DFT results

| compound | symmetry | system | theory | remark | calculated smallest direct gap [eV] | experiment |
|---|---|---|---|---|---|---|
| tetragonal Cl1 O1 P1 Sb2 | P4/nmm | (100) surface, slab thickness = 7.8 Å | PBE+D3(BJ) | - | 0.645 | - |
| trigonal Ge2 Se1 Sn1 Te2 | P3m1 | - | hybrid DFT (HSE06) | - | 0.557 | - |
| rhombohedral InSe (indium monoselenide) | R3m | 2D sheet, 1-layer | PBE+D3 | - | 1.748 | bulk InSe (rhombohedral, R3m): smallest direct gap 1.35 eV |
| monoclinic Cl3 I2 Na5 | C2/m | (100) surface, slab thickness = 18.4 Å | HSE06@PBE | - | 4.472 | - |
| monoclinic As5 Ga3 In2 | C2 | - | DFT-PBEsol | doubtful: the gap is so narrow that the bands may be crossed or inverted | 0.036 | Ga0.6In0.4As (alloy, F-43m): band gap 0.9 eV (polycrystal, direct, n-type, extrapolated to 0 K, optical absorption) |
| MgZnO2 | P4/mmm | (110) surface, 10.6 Å film | HSE06@PBE | - | 4.306 | MgZnO2 (alloy, P63mc): band gap 4.5 eV (film) |
| zinc-blende indium antimonide | F-43m | (110) surface, slab thickness = 11.7 Å | DFT-PBE | - | 0.500 | bulk InSb (zincblende, F-43m): band gap 0.18 eV (298 K) |
| monoclinic S5 Se3 Sn4 | Cm | 2D sheet, 1-layer | hybrid DFT (HSE06) | - | 1.751 | bulk SnS1.25Se0.75 (alloy, P-3m1): optical gap 1.71 eV (300 K, piezoreflectance) |
| CsGaS2-mC16 | C2/c | (100) surface, slab thickness = 10.7 Å | hybrid DFT (HSE06) | - | 3.510 | - |
| monoclinic S1 Se1 Sn1 | C2/m | 2D sheet, 1-layer | hybrid DFT (HSE06) | - | 1.678 | - |
| monoclinic Li3 O6 Sb1 Zn2 | C2/m | (010) surface, slab thickness = 13.7 Å | PBE0@PBE | - | 4.799 | - |
| MgZnF4 | P-421m | (100) surface, 9.5 Å film | DFT (LDA) | - | 4.302 | - |
| cubic SrH2 (strontium hydride) | Fm-3m | (311) surface, slab thickness = 10.6 Å | DFT (r2SCAN) | - | 2.621 | - |
| 2H beta-gallium selenide | - | 2D sheet, 4-layer slab | HSE06@PBE | - | 1.872 | bulk GaSe (P63/mmc): smallest direct gap 1.97 eV (powder, diffuse reflectance) |
| orthorhombic H1 In1 O2 | Pmn2_1 | (100) surface, slab thickness = 11.7 Å | DFT-PBE | - | 1.500 | H1 In1 O2 (Pmn21): optical gap 3.7 eV (at an unstated temperature, by diffuse reflectance, on a powder) |
| HgZnSeTe | P3m1 | (11-20) surface, 8.6 Å film | HSE06+D3(BJ) | - | 1.879 | - |
| zinc-blende cadmium sulphide | F-43m | - | RPBE | - | 1.210 | band gap 2.4 eV (zincblende, 300 K, direct) |
| CaAl2Si2-type BaCd2As2 | - | - | hybrid DFT (HSE06) | - | 0.886 | band gap 0.4 eV (CaAl2Si2-type trigonal, ceramic, four-probe electrical resistivity versus temperature) |
| trigonal Pt1 Se1 Te1 | P3m1 | 2D sheet, 1-layer | PBE+D3(BJ) | - | 1.301 | - |
| rhombohedral lithium niobate | R3c | (11-20) surface, slab thickness = 10.3 Å | DFT-PBE | - | 3.060 | bulk LiNbO3 (R3c): smallest direct gap 4.3 eV (single crystal, 298 K, direct transition) |
| WZ gallium arsenide | - | - | RPBE | - | 0.211 | GaAs (zincblende, F-43m): band gap 1.42 eV (300 K, spectroscopic ellipsometry) |
| monoclinic O3 Tl4 | P2_1/m | 2D sheet, 2-layer slab | DFT (LDA) | - | 1.036 | - |
| orthorhombic Al4 As5 Ga1 | Imm2 | (010) surface, slab thickness = 10.1 Å | HSE06@PBE | - | 2.090 | - |
| rhombohedral GaS (gallium(II) sulfide) | R-3m | 2D sheet, 3-layer slab | PBE+D3(BJ) | - | 1.800 | GaS (3-layer polytype, R-3m): band gap 2.55 eV (film, room-temperature photoluminescence) |